First-principles data

Compound, Symmetry, Case, Method, Remark, Volume [Å³/atom], experiment
CrV₆Ge, Pm3̄, -, r2SCAN, -, 13.0, -
B2 WMo, Pm-3m, +2% biaxial strain in the (001) plane, SevenNet-0 (machine-learned potential), -, 16.3, -
In₇Te, Fm3̄m, -0.8% uniaxial strain along [111], PBEsol, "doubtful: the k-mesh, or the interpolation on it, may be too coarse", 26.5, -
Rh₄W, I4/m, -, PBEsol, -, 14.0, -
Lu₃PBi₂, P3̄m1, -1.5% biaxial strain in the (0001) plane, PBEsol, -, 25.2, -
Ag₅Ba, P6/mmm, -, PET-OMat-S (machine-learned potential), -, 23.5, volume 22.42 Å³/atom (diffraction)
GeSb₂Te₄, I4̄m2, -, AM05, -, 30.9, -
Ga₂Ag₇, P3̄m1, +2% uniaxial strain along [0001], r2SCAN, -, 17.2, -
PdIrSr, Imma, -, PBEsol, -, 19.0, -
Si₃Ge₄, C2/m, -, PBEsol, -, 21.7, -
SnTi₃, Pm3̄m, -1.6% biaxial strain in the (001) plane, HSE06, -, 17.7, -
Ca₃SO₆, R3̄, -, r2SCAN, -, 11.3, -
Sn₂Li₂La₃, Immm, -2.4% biaxial strain in the (001) plane, PBEsol, -, 27.6, -
V₃BaO₈, P2₁/m, -, PBEsol, -, 13.3, -
CuNiCo₅, I4mm, -, EAM (force field), -, 11.2, -
InY₃Mg₂, P3̄m1, -, r2SCAN, -, 27.0, -
Au₃Ta₂, I4/mmm, -, PET-OMAD-S (machine-learned potential), -, 17.0, -
SNF3, Pnma, -, LDA, -, 12.5, -
CaCd₃O₄, Cmmm, +1% biaxial strain in the (001) plane, PET-MAD-S 1.6 (machine-learned potential), -, 13.3, -
Sn₃TaS₅Te₃, P3m1, -, rev-vdW-DF2, -, 24.8, -
Ga₂Ru₃B₂, Cmmm, +3.6% uniaxial strain along [001], PBEsol, -, 11.3, -
Ga₂CdAu₂La, P3̄m1, -, PBEsol, -, 20.5, -
Mo₅AlTi, Fmm2, at 6 GPa, EAM (force field), -, 15.6, -
O₂BrF, Cc, at 2 GPa, HSE06+D3, -, 15.2, -